Computed values

PBEsol predicts that rhombohedral ordered CuS0.5Te0.5 (R3m, rhombohedral) (under 4.5 GPa) has a volume of 19.0 Å³/atom. PET-OMat-S+D3(BJ) (machine-learned potential) gives α-WCl6 (under 6 GPa) a volume of 20.5 Å³/atom. In the lab, WCl6 (R-3) at ambient pressure shows a volume of 25.50 Å³/atom (diffraction). MACE-MPA-0 (machine-learned potential) gives orthorhombic Lu2NiIrAl4 (Amm2, orthorhombic) ((010) biaxial strain, ε = +1.5%) a volume of 17.9 Å³/atom. rev-vdW-DF2 predicts that trigonal Ge8SiC7 (P3m1, trigonal) (under 2 GPa) has a volume of 13.3 Å³/atom. HSE06 predicts that trigonal In5AlAs4Sb2 (P3m1, trigonal) has a volume of 29.6 Å³/atom. PBEsol gives orthorhombic Ba2Lu2O5 (Ima2, orthorhombic) a volume of 17.5 Å³/atom. PBEsol predicts that orthorhombic Ca3Mg (Cmcm, orthorhombic) has a volume of 36.3 Å³/atom. PBEsol gives trigonal InGa4AlN6 (P3, trigonal) (-0.5% uniaxial deformation along [0001]) a volume of 11.8 Å³/atom. PBEsol gives HfTiPd2Ni2Al2 (Pmn21) (+2% biaxial strain in the (001) plane) a volume of 14.5 Å³/atom. Stillinger-Weber (force field) gives tetragonal Zn7STe6 (I-4m2, tetragonal) a volume of 27.0 Å³/atom. PET-MAD-S 1.6 (machine-learned potential) gives rhombohedral CaGe2P2 (R-3m, rhombohedral) ((0001) biaxial strain, ε = -1.6%) a volume of 20.2 Å³/atom. MACE-MPA-0 (machine-learned potential) predicts that CuFeBr2I2 (C2) has a volume of 36.9 Å³/atom. PBEsol gives hexagonal CrFe3 (P6_3/mmc, hexagonal) a volume of 10.2 Å³/atom. MACE-MPA-0 (machine-learned potential) predicts that tetragonal MgAl2Ga (I-4m2, tetragonal) has a volume of 17.9 Å³/atom. r²SCAN predicts that BaCaPb (Pnma) (at 4 GPa) has a volume of 34.7 Å³/atom. r²SCAN gives orthorhombic AgAl (Cmcm, orthorhombic) a volume of 16.7 Å³/atom. In experiments on AgAl (R-3m), the volume is 17.18 Å³/atom (diffraction). r²SCAN predicts that BaSrLa2CoTe2O12 (R3) has a volume of 13.4 Å³/atom. PBEsol gives monoclinic ordered BaFeRhAs1.5P0.5 (C2, monoclinic) (under 4.5 GPa) a volume of 18.8 Å³/atom. r2SCAN+rVV10 predicts that trigonal Sn2PtS6 (P-3m1, trigonal) has a volume of 21.6 Å³/atom. N12 predicts that hexagonal PtIr3Ge2 (P-6m2, hexagonal) has a volume of 14.4 Å³/atom. PET-OMat-S (machine-learned potential) gives cubic TaPdCuIn (F-43m, cubic) a volume of 16.5 Å³/atom. LDA predicts that trigonal Ga4NP3 (P3m1, trigonal) (-1% uniaxial deformation along [1-100]) has a volume of 17.7 Å³/atom. PBEsol gives HgZn4S3Se2 (Imm2) a volume of 21.6 Å³/atom. r²SCAN predicts that orthorhombic Co2C (Pbcn, orthorhombic) has a volume of 8.9 Å³/atom. Experiment gives Co2C (Pnnm) a volume of 9.38 Å³/atom (diffraction).